With HISS, we obtain for Al1 Cu4 Ga1 S6 [No. 8] (ε<sub>biax</sub> = +2.4% in the (001) plane) a density of electronic states g(E) within roughly 0.4 eV on either side of the Fermi level of 0.312 states/eV per atom, a strain energy of 8.404 meV per atom and a mean in-plane stress σ<sub>∥</sub> (positive = tensile) of 3.194 GPa. Calculations on Ir4 P4 S1 Te3 [No. 146] (ε<sub>biax</sub> = +1.5% in the (0001) plane) with GGA-PBEsol (remark: without LO-TO splitting) yield a top zone-centre optical mode of 394 1/cm. Calculations on Cl6 Ge1 Rb1 Sc1 [No. 149] (ε<sub>biax</sub> = -1.5% in the (10-10) plane) with HSE (remark: doubtful: two programs disagree under PBEsol) yield a length of lattice vector c of 7.156 Å. With HSE, we obtain for Na2 O1 Pb1 Te1 [No. 123] a calculated VBM–CBM gap of 0.47 eV. With PET-OMat-S+D3(BJ) (machine-learned potential), we obtain for 2H-WS2 [P63/mmc] (at 4 GPa) a volume per atom of 16.6 Å³ per atom. In the lab, WS2 (P63/mmc) at ambient pressure shows a volume of 17.68 Å³/atom (diffraction). With LDA, we obtain for Al1 Cl6 Cs2 Li1 [No. 225] (remark: doubtful: it includes the strain energy of another functional's geometry) a formation energy from the elements of -2.03 eV per atom. Calculations on RhPdAg4 [Pmmm] with r²SCAN yield a formation energy from the elements of 0.08 eV per atom. Calculations on Hg5MnSe2Te4 [P3m1] with LDA (remark: not the ground state) yield a volume per atom of 31.2 Å³ per atom. Calculations on Tl2H2I3Br [Fmm2] with PET-MAD-S 1.6 (machine-learned potential) yield a lowest zone-centre optic mode frequency (negative when imaginary) of 18.93 1/cm. With HSE, we obtain for RbKS5 [Cm] a calculated E<sub>g</sub>^dir of 2.600 eV. Calculations on antifluorite dipotassium telluride (+4.5% uniaxial deformation along [001], cell otherwise fixed) with r²SCAN yield a strain energy of 6.529 meV per atom and a σ<sub>uniaxial</sub> (tensile > 0) of 1.033 GPa. With r²SCAN, we obtain for RhAs [Pnma] a length of lattice vector a of 5.676 Å, a b lattice parameter of 3.612 Å, a length of lattice vector c of 6.091 Å, a crystal density of 9.459 g/cc, an average nearest-neighbour interatomic distance of 2.426 Å and a Rh–neighbour distance averaged over the 10 closest atoms of 2.704 Å. When it is measured, a = 5.62, b = 3.58, c = 6 Å (diffraction, on the paper's own axes) and the density is 9.72 g/cm³ (cherepanovite). With HSE, we obtain for Pb1 Sr2 [No. 225] a calculated VBM–CBM gap of 0.76 eV. With PET-OMat-S (machine-learned potential), we obtain for Os3As2 [P-3m1] (+3% shear strain between [0001] and [11-20]) a strain energy of 3.011 meV per atom and a σ<sub>shear</sub> of 2.039 GPa. Calculations on Ge1 O6 Sn2 Sr1 [No. 44] with GGA-PBEsol yield a transverse wave speed c<sub>T</sub> in a polycrystalline solid of 3.197 km s⁻¹ and a θ<sub>D</sub> from elastic constants of 450.9 K. With r²SCAN, we obtain for CsZn4BiAs2 [P4/mmm] (at 2 GPa) a lowest zone-centre optic mode frequency (negative when imaginary) of -45.28 1/cm. Calculations on strontium pyroniobate (Sr<sub>2</sub>Nb<sub>2</sub>O<sub>7</sub>) [No. 12] with HSE yield a calculated VBM–CBM gap of 5.60 eV. As measured, Sr2Nb2O7 (layered perovskite, Cmc21) has a band gap of 3.9 eV. With GGA-PBEsol, we obtain for I2 Mg1 Zn1 [No. 194] an electron effective mass of 0.46 m0. With HISS, we obtain for Co1 Mn8 [No. 139] (same cell size and shape as CoNi<sub>8</sub>) a calculated VBM–CBM gap of 0.00 eV. Calculations on Dy1 Ru1 Si3 [No. 107] with LDA+U yield a calculated VBM–CBM gap of 0.00 eV. With GGA-PBEsol, we obtain for Cd2 Hg1 Mg1 S4 [No. 6] (ε_[001] = +2.4%, uniaxial) a strain energy of 2.086 meV per atom and a σ<sub>uniaxial</sub> (tensile > 0) of 1.173 GPa. Calculations on Cd2 Mg1 Se1 Te2 [No. 5] with PET-OMAD-S (machine-learned potential) yield an isotropic shear modulus μ (Hill approximation) of 18.79 GPa, a VRH Young's modulus of 49.61 GPa, a Poisson's ratio (Voigt–Reuss–Hill average) of 0.320, a polycrystalline longitudinal sound velocity of 3.451 km s⁻¹, a transverse wave speed c<sub>T</sub> in a polycrystalline solid of 1.775 km s⁻¹ and a θ<sub>D</sub> from elastic constants of 197.1 K. With rMGGAC, we obtain for Cr1 N1 Zr2 [No. 164] a density of electronic states g(E) within roughly 0.4 eV on either side of the Fermi level of 0.527 states/eV per atom and a maximum local spin moment of 3.089 μB. With r²SCAN, we obtain for Mo5 Sc1 [No. 12] (under an applied pressure of 3 GPa) (remark: without LO-TO splitting) a top zone-centre optical mode of 299 1/cm. Calculations on Ag1 Al1 Sc1 Y1 [No. 216] with HISS yield a calculated VBM–CBM gap of 0.00 eV. Calculations on Y2O3 [Pbcn] (at 20 GPa) with r²SCAN (remark: without LO-TO splitting) yield a top zone-centre optical mode of 652 1/cm. When Y2O3 (Ia-3) at ambient pressure is measured, the highest zone-centre phonon is 592 cm⁻¹ (powder, Raman). Calculations on Ag2 Al1 Ga1 S3 Te1 [No. 1] with HSE yield a volume per atom of 23.6 Å³ per atom. Calculations on B1 Ga1 P2 [No. 115] (ε_[001] = -0.5%, uniaxial) with optPBE-vdW yield a strain energy of 0.235 meV per atom and a σ<sub>uniaxial</sub> (tensile > 0) of -0.901 GPa. With LDA, we obtain for Br1 H4 I1 Li2 O2 [No. 25] (ε_[001] = -1%, uniaxial) (remark: without LO-TO splitting) a top zone-centre optical mode of 3294 1/cm. Calculations on ScPdSi [P-6m2] with HSE yield a volume per atom of 16.5 Å³ per atom. With GGA-PBEsol, we obtain for B6 Cr3 Mo2 W1 [No. 5] (same cell size and shape as Ta<sub>3</sub>Mo<sub>2</sub>WB<sub>6</sub>) (remark: without LO-TO splitting) a top zone-centre optical mode of 658 1/cm. Calculations on TiWCoCu [Pmmm] (+2% uniaxial strain along [001]) with GGA-PBEsol (remark: without LO-TO splitting) yield a top zone-centre optical mode of 328 1/cm.